crystal; symmetry; system; functional; calculated energy gap [eV]; experimental value
tetragonal B2PN; P-4m2; -2.4% biaxial strain in the (001) plane, other dimensions held; GW (G₀W₀@PBE); 1.16; -
W4S7Se; P3m1; -; HSE06@PBE; 1.20; -
tetragonal BAlSb2; P-4m2; -1.2% uniaxial strain along [110]; DFT (PBEsol); 0.00; -
BCT-ZnO; -; -; GW (G₀W₀@PBE); 1.89; ZnO (wurtzite, P63mc): band gap = 3.2 eV
HfWO4; Pmn21; +2.4% biaxial strain in the (001) plane, other dimensions held; WC; 0.00; -
hexagonal NiPdAs; P-62m; +1.2% uniaxial strain along [11-20]; optB88-vdW; 0.00; -
rhombohedral ordered Ga0.5Al1.5O3; R-3; +2% biaxial strain in the (0001) plane, other dimensions held; DFT (PBEsol); 4.20; Ga0.5Al1.5O3 (alloy, R-3c): band gap = 7.88 eV (film, XPS energy-loss onset)
trigonal GaScYN3; P3m1; on the lattice of YScInN3; DFT (PBEsol); 0.87; -